{"formula": "HfCl4", "sg": "P2/c", "xc": "PBE+D3(BJ)", "cell volume per atom [Å³/atom]": 27.3, "experiment": "volume 27.35 Å³/atom (diffraction)"}